{"compound": "PtAu", "space_group": "R-3m, #166", "method": "PET-MAD-S 1.6 (machine-learned potential)", "K_0 [GPa]": 183}
{"compound": "HfGeO4 (hafnium germanate)", "space_group": "Cmmm, #65", "method": "PBE+U", "K_0 [GPa]": 205, "measured": "HfGeO4 (I41/a): bulk modulus = 242 GPa (high-pressure angle-dispersive powder X-ray diffraction)"}
{"compound": "Au (gold)", "method": "LDA", "K_0 [GPa]": 192, "measured": "bulk modulus = 167 GPa (fcc, 298 K)"}
{"compound": "CdHgSe2", "space_group": "P-4m2", "method": "PBE", "K_0 [GPa]": 43}
{"compound": "Al5P4As", "space_group": "Imm2, #44", "method": "GFN1-xTB (tight binding)", "K_0 [GPa]": 69}
{"compound": "CoRhAl2", "space_group": "P4/mmm, #123", "method": "SevenNet-0 (machine-learned potential)", "K_0 [GPa]": 188}
{"compound": "HfTi2TaSi4", "space_group": "Pmmm, #47", "method": "PET-OMAD-S (machine-learned potential)", "K_0 [GPa]": 141}
{"compound": "Sc2GaAlO6", "space_group": "P-6m2, #187", "method": "LDA", "K_0 [GPa]": 216}
{"compound": "Cd2Zn2S3Se", "space_group": "R3m, #160", "method": "SevenNet-0+D3(BJ) (machine-learned potential)", "K_0 [GPa]": 63}
{"compound": "Au4Li", "space_group": "R-3m, #166", "method": "PET-MAD-S 1.6 (machine-learned potential)", "K_0 [GPa]": 103}
{"compound": "TiTaNb2N4", "space_group": "P3m1, #156", "method": "PET-MAD-S 1.6 (machine-learned potential)", "K_0 [GPa]": 249}
{"compound": "Si3Sb4", "space_group": "Fd-3m, #227", "method": "MACE-MPA-0 (machine-learned potential)", "K_0 [GPa]": 49}
{"compound": "MgAl2As2", "space_group": "R-3m, #166", "method": "PBE+D3(BJ)", "K_0 [GPa]": 64}
{"compound": "rhombohedral graphite (carbon)", "space_group": "R-3m, #166", "system": "initial symmetry C2/m", "method": "rVV10", "K_0 [GPa]": 156, "measured": "C (diamond, Fd-3m): bulk modulus = 441.8 GPa (single crystal, 300.7 K, adiabatic)"}
{"compound": "L12 Ni3Fe", "method": "PET-OMat-S (machine-learned potential)", "K_0 [GPa]": 161}
{"compound": "Li4TiS3O", "space_group": "Cmc2_1, #36", "method": "SevenNet-l3i5 (machine-learned potential)", "K_0 [GPa]": 38}
{"compound": "AgZn", "space_group": "P-6m2", "method": "PBEsol", "K_0 [GPa]": 109}
{"compound": "CaB6 (calcium hexaboride)", "space_group": "Pm-3m, #221", "system": "at the lattice parameters of LaB6", "method": "PBEsol", "K_0 [GPa]": 152, "measured": "unstrained CaB6 (Pm-3m): bulk modulus = 170 GPa (powder, synchrotron XRD in a diamond anvil cell at room temperature)"}
{"compound": "Ag (silver)", "method": "SevenNet-l3i5 (machine-learned potential)", "K_0 [GPa]": 93, "measured": "bulk modulus = 101.2 GPa (single crystal, from literature single-crystal elastic constants)"}
{"compound": "CdCu3S4", "space_group": "P3m1, #156", "method": "LDA", "K_0 [GPa]": 95}
{"compound": "Mn2Ir4HgGe", "space_group": "R-3m", "method": "SevenNet-l3i5 (machine-learned potential)", "K_0 [GPa]": 145}
{"compound": "MgO (magnesium oxide)", "method": "PBEsol", "K_0 [GPa]": 161, "measured": "bulk modulus = 160 GPa (periclase, isothermal)"}
{"compound": "Au3TaSe2Te2", "space_group": "Cmm2", "method": "PBEsol", "K_0 [GPa]": 33}
{"compound": "MnCd", "space_group": "Pm-3m, #221", "method": "PBE", "remark": "not the ground state", "K_0 [GPa]": 73}
{"compound": "monoclinic hafnium oxide", "method": "PBE", "K_0 [GPa]": 204, "measured": "bulk modulus = 195 GPa (X-ray diffraction under pressure)"}
{"compound": "CdCu3S2Se2", "space_group": "P3m1, #156", "system": "at p = 8 GPa", "method": "PBE", "K_0 [GPa]": 101}
{"compound": "In3GaSb4", "space_group": "Cm, #8", "method": "PBE", "K_0 [GPa]": 38}
{"compound": "InGa4ScN6", "space_group": "P3m1, #156", "method": "MACE-MPA-0 (machine-learned potential)", "K_0 [GPa]": 127}
{"compound": "GdIn", "space_group": "Pm-3m, #221", "system": "at the lattice parameters of CaIn", "method": "PBEsol", "K_0 [GPa]": 49}
{"compound": "rock-salt LaTe", "space_group": "Fm-3m", "method": "PBEsol", "K_0 [GPa]": 62, "measured": "bulk modulus = 60.6 GPa"}
{"compound": "ZrSi (zirconium monosilicide)", "space_group": "Fm-3m, #225", "method": "rVV10", "K_0 [GPa]": 110}
{"compound": "Al3P2Sb", "space_group": "P3m1", "system": "on the lattice of Ga3P2Sb", "method": "PET-OMAD-S+D3(BJ) (machine-learned potential)", "K_0 [GPa]": 79}